First-principles data

When CuAl2O4 in Fd-3m is calculated with CHGNet 0.3.0 (machine-learned potential), the atomic volume is 10 A^3/atom. Experimentally, it has a volume of 9.33 Å³/atom (diffraction). When monoclinic ordered Si$_{0.5}$Ge$_{0.5}$ in C2/c, #15 is calculated with LDA, the atomic volume is 21 A^3/atom. When trigonal InAl$_{5}$As$_{6}$ in P3m1, #156 is calculated with rev-vdW-DF2, the atomic volume is 24 A^3/atom. When HfTi3N4 in P4/mmm is calculated with GFN1-xTB (tight binding), the atomic volume is 9 A^3/atom. When tetragonal ordered InP$_{0.5}$As$_{0.5}$ in P$\bar{4}$m2, #115 ((110) plane strained biaxially by +2%) is calculated with PW91, the atomic volume is 28 A^3/atom. We ran LDA on hexagonal ZnSe (ε_[0001] = -0.8%, uniaxial) and found that its atomic volume is 22 A^3/atom. Experimentally, unstrained ZnSe (P63mc) has a volume of 22.39 Å³/atom (diffraction). When rhombohedral Ba$_{2}$LaSbO$_{6}$ in R$\bar{3}$, #148 is calculated with PBE, the atomic volume is 17 A^3/atom. We ran LDA on AlVGe2 in R3m and found that its atomic volume is 17 A^3/atom.